Compound, Space group, System, Theory, Remark, Result, experiment
yttrium vanadium oxide YVO₄, "P4/nbm, No. 125", -, SCAN, doubtful: it includes the strain energy of another functional's geometry, energy relative to the I41/amd structure 70.71 meV/atom, -
calcium oxide CaO, -, "+3% [110] uniaxial strain, lateral dimensions fixed", HSE06+BSE, -, binding energy of the lowest direct exciton 0.480 eV; energy of the lowest bright exciton 5.060 eV; refractive index at 589 nm with excitons 2.013, "unstrained CaO (cubic, Fm-3m): refractive index 1.837 (293 K)"
ScSbTe, P4/nmm, -, DFT-r2SCAN, -, volume 27.6 Å³ per atom, -
Ga₄N₃As, "P3m1, No. 156", uniaxially strained by -3% along [11̄00], DFT-PBEsol, -, "density of states within about 0.2 eV of the Fermi level 0.151 states/eV per atom; energy relative to the unstrained cell 5.797 meV/atom; uniaxial stress, positive in tension -5.093 GPa", -
C15 NbCo₂, -, uniaxially strained by +1% along [111], DFT-PBEsol, without LO-TO splitting, highest zone-center phonon frequency 364 cm⁻¹, -
N₂SeS₂O₂, "C2/c, No. 15", under an applied pressure of 0.5 GPa, HSE06+D3(BJ), -, lowest optical phonon at the zone centre (negative if imaginary) 35.97 cm⁻¹, -
cesium cadmium zinc fluoride Cs₂CdZnF₆, "Fm3̄m, No. 225", -, DFT-PBEsol, doubtful, hole mass (harmonic mean over directions) 1.068 m_e, -
Cs2MgI2Cl2, I4/mmm, -, BLYP+D3(BJ), -, volume 36.3 Å³ per atom, -
lead tungsten fluoride PbWF₆, "R3̄, No. 148", -, SevenNet-0 (machine-learned potential), -, volume 18.8 Å³ per atom, -
cobalt iridium germanide CoIrGe₂, "Pmn2₁, No. 31", uniaxially strained by -2% along [010], DFT-PBEsol, -, "density of states within about 0.2 eV of the Fermi level 0.786 states/eV per atom; energy relative to the unstrained cell 2.776 meV/atom; uniaxial stress, positive in tension -3.057 GPa", -
MgBeZn4Se6, P3m1, -, DFT-PBEsol, -, static dielectric constant 9.5, -
BaGd2O3, P-3m1, -, MACE-MPA-0 (machine-learned potential), not the ground state, elastic constant C44 47.41 GPa; Poisson's ratio (Hill average) 0.259; longitudinal speed of sound in a polycrystal 4.336 km/s; transverse speed of sound in a polycrystal 2.472 km/s; elastic Debye temperature 317.6 K, -
W₃IrPt₂ intermetallic, "P4/mmm, No. 123", -, WC, "doubtful: the average over energy may be far from the value at the Fermi level itself, and can even change the other way", density of states within about 0.2 eV of the Fermi level 0.692 states/eV per atom, -
BaPtZn intermetallic, "P6₃/mmc, No. 194", -, vdW-DF-cx, -, computed band gap 0.00 eV, -
platinum aluminum silicide PtAl₆Si₂, "P6̄2m, No. 189", -, rSCAN, -, computed band gap 0.00 eV, -
HgSnSTe, C2/m, on the lattice of PbSnSTe, DFT-r2SCAN, -, density of states within about 0.2 eV of the Fermi level 0.463 states/eV per atom, -
La3Y3InGa2Ge3, C2, -3% biaxial strain in the (001) plane, DFT-PBEsol, -, lowest optical phonon at the zone centre (negative if imaginary) 62.83 cm⁻¹, -
LiHfPtTl, F-43m, -, DFT-r2SCAN, -, volume 17.2 Å³ per atom, -
Ti3AuN, Pm-3m, -, DFT-HSE06, "doubtful: the cells may be in different spin or electronic states, so their differences needn't come from the stated change", net magnetic moment 0.11 μB per atom, -
CaRh2InSi, I4mm, at 5 GPa, DFT-r2SCAN, -, lattice constant a 4.169 Å; lattice constant c 10.49 Å; density 7.083 g/cm³; mean distance to the nearest neighbour 2.536 Å; mean distance from the In site to its 5 nearest neighbours 2.626 Å, -
MgCN₂, "R3̄m, No. 166", "+3% [0001] uniaxial strain, lateral dimensions fixed", DFT-HSE06, -, computed smallest direct gap 5.925 eV, -
magnesium iron fluoride MgFeF₆, "R3̄, No. 148", "(0001)-plane biaxial strain: +2.4%, cell clamped out of plane", DFT-r2SCAN, -, shortest distance from Mg to its first shell of neighbours 1.989 Å; longest distance from Mg to its first shell of neighbours 1.989 Å, -
IrNiGeSi, "Pmc2₁, No. 26", -, r2SCAN+rVV10, -, density of states within about 0.2 eV of the Fermi level 0.316 states/eV per atom, -
Ta₄Ru₃Al intermetallic, "P4/mmm, No. 123", -, DFT-HSE06, -, formation energy -0.40 eV per atom, -
RuCu₂Al intermetallic, "F4̄3m, No. 216", -, TM, -, density of states within about 0.2 eV of the Fermi level 0.381 states/eV per atom; mean Fermi velocity 4.885 10⁵ m/s, -
Cs₃RbCu₂AsP, "Pm, No. 6", -, vdW-DF3-opt1, -, mean electron effective mass 0.39 electron masses, -
TiNBr, "R3̄m, No. 166", uniaxially strained by -1% along [112̄0], vdW-DF-cx, -, computed band gap 0.52 eV, -
SrGeNb₂O₈, "C2/m, No. 12", -, DFT-PBEsol, -, bulk modulus 50 GPa, -
Ba3SrN4I2, P1, -, DFT (LDA), -, density of states within about 0.2 eV of the Fermi level 0.449 states/eV per atom, -
NbZn₂Ga intermetallic, "P4/mmm, No. 123", uniaxially strained by -0.75% along [100], LAK, -, density of states within about 0.2 eV of the Fermi level 0.190 states/eV per atom; mean Fermi velocity 8.170 10⁵ m/s, -
magnesium molybdenum nitride MgMoN₂, "P6₃/mmc, No. 194", uniaxially strained by +1.6% along [112̄0], PET-OMat-S+D3(BJ) (machine-learned potential), -, volume 9.6 Å³ per atom, "unstrained MgMoN2 (P63/mmc): volume 9.68 Å³/atom (298 K, diffraction)"
Pt5S3Se5Te2, P3m1, -2% biaxial strain in the (0001) plane, DFT (LDA), -, density of states within about 0.4 eV of the Fermi level 0.290 states/eV per atom, -